Benchmark for TbC3O6H3 (R3m)

### Lattice constant c
| source | value | notes |
|---|---|---|
| experiment | 3.969 Å | powder X-ray diffraction |
| PBEsol | 3.945 Å | calculated |

### Lattice constant a
| source | value | notes |
|---|---|---|
| experiment | 10.436 Å | powder X-ray diffraction |
| PBEsol | 10.39 Å | calculated |